Computed values

Measurements on CdTe (F-43m) find a formation enthalpy of -92.47 kJ/mol. According to r²SCAN+rVV10, CdTe [Ima2] has an E_form of -0.43 eV/atom.
According to r2SCAN, Y2ScNi2 [R-3] has an E_form of -0.32 eV/atom.
When MoPbO4 (I41/a) is measured, the formation enthalpy is -1051.9 kJ/mol (wulfenite, 298.15 K). At the r2SCAN level, wulfenite (MoPbO4) [I4_1/a] shows an E_form of -1.98 eV/atom.
As measured, Ga2Se3O12 (phase not stated) has a formation enthalpy of -1908.4 kJ/mol (single crystal, 298 K, solution calorimetry). At the r²SCAN+rVV10 level, Ga2Se3O12 [R-3] shows an E_form of -1.08 eV/atom.
According to PBE0, HfCa16Si7O32 [Pm] has an E_form of -3.19 eV/atom.
According to r2SCAN, Al7InLu8O24 [P-1] has an E_form of -3.48 eV/atom.
According to r2SCAN, Mg4CsP3 [P4/mmm] has an E_form of -0.81 eV/atom.
At the HSEsol level, Cd16Ge15As32Te [P-4] shows an E_form of -0.10 eV/atom.
According to r2SCAN, Fe2PtGa [F-43m] has an E_form of -0.31 eV/atom.
According to r2SCAN, B37N35 [P3m1] has an E_form of -1.28 eV/atom.
According to r²SCAN+rVV10, Zr9Bi6Te16 [P-1] has an E_form of -0.83 eV/atom.
According to r2SCAN, Zr3La2K2O10 [P2_1/c] has an E_form of -3.42 eV/atom.
Experiment gives VO2 (P21/c) a formation enthalpy of -341.1 kcal/mol for V2O4 (α, 298 K). According to r²SCAN+U, VO2(M1) [P2_1/c] has an E_form of -2.46 eV/atom.
According to r2SCAN, Pt5V11 [P-4m2] (NSP calculation) has an E_form of -0.49 eV/atom.
According to r2SCAN, Ru3Ti2Zr [Cmmm] has an E_form of -0.76 eV/atom.
At the r²SCAN+U+rVV10 level, LiNbO3-type GaFeO3 [R3c] shows an E_form of -1.93 eV/atom.
At the r2SCAN level, Ti2SnSb3 [Fmm2] shows an E_form of -0.36 eV/atom.
According to r2SCAN, NaK2 [P4_2/mnm] has an E_form of 0.02 eV/atom.
At the r²SCAN+rVV10 level, ThY2RbSb2Te2 [R-3m] shows an E_form of -1.44 eV/atom.
At the r²SCAN+rVV10 level, cubic BiKO3 [Pn-3] shows an E_form of -1.34 eV/atom.
In experiments on Cr2MgO4 (Fd-3m), the formation enthalpy is -1784 kJ/mol, or -2.641 eV/atom (298.15 K, assessed experimental thermochemistry). According to r²SCAN+U, Cr2MgO4 [Fd-3m] has an E_form of -2.62 eV/atom.
At the r2SCAN level, Sc8C3O [P-3m1] (no spin) shows an E_form of -0.94 eV/atom.
At the HSE06 level, rhombohedral CuLaO3 shows an E_form of -2.00 eV/atom.
According to r2SCAN, Nb30CsC15O6 [Cm] has an E_form of -0.99 eV/atom.